crystal, symmetry, case, method, remark, result, lab value
La2YLuO6, P3m1, "(11-20) surface, 3.8 Å film", GGA-PBE, -, electron affinity 1.6 eV, -
tetragonal TiAl, "P4/nmm, no. 129", -, PET-OMat-S (machine-learned potential), -, V/N 17 Å3/atom, -
L12 LaSn₃, -, -, rev-vdW-DF2, -, V/N 29 Å3/atom, volume 27.34 Å³/atom (diffraction)
orthorhombic TiSiO₄(010) slab, "Cmmm, no. 65", 6.3 Å thick film, HSE03, -, E_vac − E_VBM 8.7 eV, -
trigonal CdHgZnS₃, "P3m1, no. 156", "at a (0001) biaxial strain of +2%, indices referred to the ordered structure's axes", GGA-PBE, -, theoretical largest spacing between adjacent energy levels near the Fermi level 0.422 eV; theoretical E_LUMO − E_HOMO 0.422 eV, -
HfSeTe, P3m1, "sheet, 3 layers", PBE+D3(BJ), -, cleaving energy 0.5 J m-2, -
hexagonal Ni₃Sn(0001) slab, -, 4.2 Å thick film, GGA-PBE, -, mean density of states in a window of roughly ±0.2 eV centred on E_F 1.392 states/eV per atom, -
monoclinic AuCu₂AsSeS₃, "Cm, no. 8", -, DFT-LDA, doubtful: it includes the strain energy of another functional's geometry, "energy of mixing ΔE_mix (reference states: AuCu₂AsS₄ and AuCu₂AsSe₄, both in space group P4̄2m) 1.286 meV atom⁻¹", -
orthorhombic VMnAlB₂(010) slab, "Amm2, no. 38", 8.7 Å thick film, GGA-PBE, doubtful: it includes the strain energy of another functional's geometry, surface energy γ 3.1 J m-2, -
hexagonal MoRu(112̄0) slab, "P6̄m2, no. 187", 4.2 Å thick film, r²SCAN, -, mean density of states in a window of roughly ±0.2 eV centred on E_F 1.167 states/eV per atom, -
cubic ordered In₀.₇₅Ga₀.₂₅P, "P4̄3m, no. 215", -, MACE-MPA-0 (machine-learned potential), -, polycrystalline longitudinal sound velocity 5.032 km s⁻¹; polycrystalline shear wave velocity 2.659 km s⁻¹; Θ_D (elastic) 301.8 K, -
KNaBiNbO6, F-43m, -, GGA-PBEsol, doubtful, hole eff. mass (directional harmonic avg.) 1.474 m_0, -
trigonal In₆As₃SbP₂, "P31m, no. 157", -, r²SCAN, -, V/N 29 Å3/atom, -
trigonal Cd₅HgSe₅Te, "P3m1, no. 156", "neutral tellurium antisite on the selenium site (TeSe) (site 5 of 5), 36-atom supercell, elemental reference states", GGA-PBEsol, -, E_form 0.4 eV, -
cubic Al₄PN₃, "P4̄3m, no. 215", -, GGA-PBE, doubtful: it includes the strain energy of another functional's geometry, "energy of mixing ΔE_mix (reference states: AlN and AlP, both in space group F4̄3m) 270.8 meV atom⁻¹", -
Al4As3P, P-43m, "Pb substituting for Al, 1 in 16", r²SCAN, -, cell spin magnetic moment 0.925 Bohr magnetons; maximum local spin moment 0.102 Bohr magnetons, -